DFT results

Task: estimate the LDA result for InGa3B2P6 (C2).
Answer: calculated E_g 0.93 eV

Q: What does LDA give for a (110)-oriented surface of B1 KCl (film thickness 8.8 Å)?
A: The calculated E_g is 4.71 eV.
Measurements on bulk KCl (Fm-3m) find a band gap of 8.7 eV (single crystal, direct).

Task: estimate the PBEsol result for a (010)-oriented surface of Fe₂SiP (Pmc2₁) (film thickness 5.9 Å) (remark: doubtful).
Answer: calculated E_g 0.00 eV

Task: estimate the HSE06@PBE result for GaCl2 (Pnna).
Answer: calculated E_g 4.58 eV

Q: What does PBEsol give for a (100)-oriented surface of Al₂GaAs₃ (I4̄m2) (film thickness 6.0 Å)?
A: The calculated E_g is 0.21 eV.

Q: What does HSE06@PBE give for Si2N2O (Cmc21)?
A: The calculated E_g is 6.58 eV.

Task: estimate the r²SCAN result for Mn3Fe4 (R-3m).
Answer: calculated E_g 0.00 eV

Task: estimate the HSE06@PBE result for a (001)-oriented surface of anatase HfO₂ (I4₁/amd) (film thickness 10.5 Å).
Answer: calculated E_g 5.49 eV
As measured, bulk HfO2 (phase not stated) has a band gap of 5.93 eV.

Task: estimate the HSE06@PBE result for brucite H₂MgO₂ (P3̄m1).
Answer: calculated E_g 6.40 eV

Task: estimate the HSE06@PBE result for an atomically thin sheet of BiSbS₃ (Cm) (2 layers thick).
Answer: calculated E_g 1.60 eV

Q: What does PBE0@PBE give for a (101̄0)-oriented surface of wurtzite AlN (film thickness 8.1 Å)?
A: The calculated E_g is 4.46 eV.
Measurements on bulk AlN (wurtzite, P63mc) find a band gap of 6.2 eV (300 K, direct).

Q: What does PBE give for a (010)-oriented surface of NiCu₂ (Immm) (film thickness 5.4 Å)?
A: The calculated E_g is 0.00 eV.

Q: What does PBE give for Cd₃ZnSeS₃ (Pmm2)?
A: The calculated E_g is 1.02 eV.

Q: What does HSE06@PBE give for a (010)-oriented surface of HfZrO₄ (Pc) (film thickness 15.1 Å)?
A: The calculated E_g is 5.31 eV.

Q: What does revPBE give for a (110)-oriented surface of TiVSi₄ (F222) (film thickness 8.1 Å)?
A: The calculated E_g is 0.00 eV.

Q: What does PBE+D4 give for an atomically thin sheet of GaS (R3̄m) (2 layers thick)?
A: The calculated E_g is 1.99 eV.
When GaS (3-layer polytype, R-3m) is measured, the band gap is 2.55 eV (film, room-temperature photoluminescence).